rigid-ion Morse (force field) predicts that BaSrTi₂O₆ (space group R3m, rhombohedral) (under biaxial strain of +2% in the (0001) plane) (remark: doubtful) has a volume of 12.8 Å³/atom. r2SCAN meta-GGA gives Si₅CGe₄ (space group R3m, rhombohedral) (uniaxial [0001] strain of +1%) a volume of 19.2 Å³/atom. PET-OMAD-S+D3(BJ) (machine-learned potential) gives CdMg4S4Te (space group R3m) (-2% biaxial strain in the (0001) plane) a volume of 23.4 Å³/atom. DFT (PBE) gives YTaO₄ (space group P-4m2, tetragonal) (at 4 GPa) a volume of 11.4 Å³/atom. As measured, YTaO4 (P2/c) at ambient pressure has a volume of 12.22 Å³/atom (diffraction).